First-principles data

YInN2 (R-3m) by PBE -> low-frequency dielectric constant 40.7
TaNbN$_{2}$ (No. 123) by MACE-MPA-0 (machine-learned potential) (remark: without LO-TO splitting) -> highest Γ-point phonon frequency 417 cm^-1
Na$_{2}$SrCdSb$_{2}$ (No. 26) by PET-MAD-S 1.6 (machine-learned potential) -> formation energy from the elements -0.78 eV atom⁻¹
Ta$_{2}$MoCo$_{9}$ (No. 166), -1.6% [0001] uniaxial strain by PBEsol -> mean transverse strain ε$_{trans}$ 0.405 %
cubic BAs, (001) biaxial strain, ε = -1.6% by RPBE -> lowest optical phonon frequency at Γ (imaginary shown as negative) 683.2 cm^-1
B$_{4}$PSb$_{3}$ (No. 38) by HSE06 -> theoretical minimum vertical band gap 1.159 eV
Mg$_{3}$ZnO$_{4}$ (No. 65), (001) biaxial strain, ε = -3% by PBEsol+D3(BJ) -> theoretical minimum vertical band gap 3.785 eV
low cristobalite (SiO$_{2}$), -1% [001] uniaxial strain by PBEsol -> mean transverse strain ε$_{trans}$ -0.135 %
CuPt-ordered In$_{2}$SbAs by PET-MAD-S 1.6 (machine-learned potential) (remark: without LO-TO splitting) -> highest Γ-point phonon frequency 204 cm^-1
hcp Cu (P63/mmc), -1.6% biaxial strain in the (0001) plane by PBE -> cell volume per atom 11.8 Å³/atom; vs lab value: unstrained Cu (Fm-3m): volume = 11.60 Å³/atom (diffraction)
Na$_{2}$Zn$_{2}$CS (No. 99) by SevenNet-l3i5 (machine-learned potential) -> formation energy from the elements -0.07 eV atom⁻¹
HfMoPb$_{2}$S$_{4}$ (No. 187) by rev-vdW-DF2 -> lattice parameter a 3.382 Å, unit-cell parameter c 18.20 Å, calculated density 7.530 g/cm3, average nearest-neighbor distance 2.565 Å, shortest Hf–neighbor distance in the first coordination shell 2.532 Å, longest Hf–neighbour distance in the first coordination sphere 2.532 Å
face-centered cubic Au, at 12 gigapascals by PBEsol -> mean density of states in a window of roughly ±0.2 eV centred on E$_{F}$ 0.274 states/eV per atom, mean magnitude of the group velocity on the Fermi surface 13.63 10⁵ m/s, direction-averaged Drude plasma frequency 9.193 eV, (ρλ)_avg over directions 8.058 10⁻¹⁶ Ω m²; vs lab value: Au (Fm-3m) at ambient pressure: plasma energy = 8.7 eV
wurtzite AlAs, under +3% shear between [0001] and [11$\bar{2}$0] by GW (G0W0@PBEsol) -> theoretical minimum vertical band gap 2.472 eV; vs lab value: unstrained AlAs (F-43m): smallest direct gap = 3.13 eV (Gamma-Gamma)
TiTaCSi (No. 160) by LDA -> mean density of states in a window of roughly ±0.2 eV centred on E$_{F}$ 0.610 states/eV per atom, mean magnitude of the group velocity on the Fermi surface 4.260 10⁵ m/s
AuInHf$_{2}$O$_{6}$ (No. 123) by SevenNet-l3i5 (machine-learned potential) -> lowest optical phonon frequency at Γ (imaginary shown as negative) -190.8 cm^-1
YGa$_{4}$N$_{5}$ (No. 166) by SevenNet-0 (machine-learned potential) -> bulk modulus B$_{0}$ 227 GPa
PdNiGe2 (P21/m) by PBEsol -> calculated density 8.879 g/cm3, average nearest-neighbor distance 2.387 Å, lattice parameter a 5.521 Å, unit-cell parameter b 3.509 Å, unit-cell parameter c 5.992 Å, β angle of the conventional unit cell 90.29 °
CoAl$_{2}$ (No. 63) by PBEsol (remark: without LO-TO splitting) -> highest Γ-point phonon frequency 464 cm^-1
polar orthorhombic ZrO$_{2}$, -0.8% [001] uniaxial strain by r²SCAN0 -> theoretical bandgap 6.62 eV; vs lab value: unstrained ZrO2 (phase not stated): band gap = 5.8 eV
Ba$_{3}$ZrTi$_{2}$O$_{9}$ (No. 25), at 4 gigapascals by GLLB-SC -> m$_{e}$* 1.24 m_0
NiI$_{2}$, two-dimensional (2D) nanosheet by HSE06 -> maximum atom-resolved spin moment 1.499 Bohr magnetons
TiSiC2 (Cm), +1.2% biaxial strain in the (001) plane by r²SCAN (remark: doubtful) -> m$_{e}$* 5.72 m_0
TiSnSe$_{4}$ (No. 164) by LDA -> density of states at the Fermi level 0.231 states/eV per atom